According to PET-MAD-S 1.6 (machine-learned potential), GaHgSe₂ (I4/mcm, tetragonal) (under an applied pressure of 6 GPa) has an atomic volume of 21.2 A^3/atom. At the SevenNet-0 (machine-learned potential) level, O₄UY (I4₁/amd, tetragonal) shows a min. optical phonon freq. at Γ (imag. as negative) of 109.9 cm^-1. According to EAM (force field), Fe (Fm3̄m, cubic) (uniaxial [111] strain of +1.5%) has an energy relative to the unstrained structure of 0.172 meV per atom and a uniaxial stress σ (positive in tension) of 0.282 GPa. According to PBEsol, BBaS₄Y (C2/m, monoclinic) (in the unit cell of BaBiBS₄) has a directionally averaged hole effective mass (harmonic mean) of 0.883 mₑ. At the HSE06 level, beta-Li₃O₄Ta (uniaxial [100] strain of -1%) shows a calculated E_g (direct) of 6.316 eV, an energy relative to the unstrained structure of 0.320 meV per atom and a uniaxial stress σ (positive in tension) of -0.913 GPa. When unstrained Li3O4Ta (C2/c) is measured, the smallest direct gap is 4.85 eV (diffuse reflectance). At the r²SCAN level, CuIr (Pm3̄m, cubic) shows a net magnetic moment μ of 0.48 Bohr magnetons per atom. At the r²SCAN level, CuGe₂Sb₃ (Cc, monoclinic) (under an applied pressure of 1 GPa) shows a lattice parameter a of 7.369 Å, a unit-cell parameter b of 12.77 Å, a c of 7.369 Å, a crystallographic density D_x of 5.830 g/cm3, a mean distance to the closest neighbouring atom of 2.543 Å and an average distance from the Sb site to its 4 nearest neighbors of 2.610 Å. At the PBEsol level, Cd4Pd2GaAl (P-6m2) (+2.4% biaxial strain in the (0001) plane, other dimensions held) (remark: doubtful) shows an energy relative to the unstrained structure of 14.72 meV per atom.